Computed values

1. As5GaIn4 (Imm2, orthorhombic), [100] axis strained by -3%, remaining dimensions unchanged: r2SCAN+D3(BJ)-ATM+SOC (remark: doubtful: the gap is so narrow that the bands may be crossed or inverted) calculated bandgap 0.11 eV [expt.: Ga0.2In0.8As (alloy, F-43m): band gap 0.51 eV (film, 300 K, direct, epitaxial single crystal on (100) GaAs, n = 1e17 to 1e18 cm-3, electroreflectance)]
2. TlSbF6 (C2/m), +0.5% biaxial strain in the (001) plane: PBEsol (remark: without LO-TO splitting) maximum zone-center phonon frequency (no LO-TO splitting) 611 cm-1
3. TaV2 (P-3m1, trigonal): PBEsol basal-plane resistivity due to electron-phonon scattering at 300 K 38.53 μΩ cm, e-ph resistivity at 300 K (I ∥ c) 31.32 μΩ cm, electron-phonon coupling parameter 1.416, electronic MFP λ_e (T = 300 K) 1.545 nm
4. wurtzite AsGa (P6_3mc, hexagonal), +6.75% [0001]/[11-20] shear strain: r2SCAN calculated bandgap 0.80 eV [expt.: unstrained AsGa (phase not stated): band gap 1.42 eV (crystalline material)]
5. CuHfPtZn (I-4m2, tetragonal): LDA calculated bandgap 0.00 eV
6. CdNbPt2 (P4/mmm, tetragonal): r2SCAN (remark: doubtful) Fermi velocity averaged over the Fermi surface 6.500 10⁵ m/s
7. CoPt3 (C2/m, monoclinic), +3.6% biaxial strain parallel to (001): r2SCAN magnetic moment per atom 0.80 Bohr magnetons per atom [expt.: unstrained Co0.25Pt0.75 (Pm-3m): saturation moment per atom 0.61 μB]
8. N6Nb2TiZr3 (P-6m2, hexagonal): r2SCAN bulk resistivity at room temperature 55.4 μΩ cm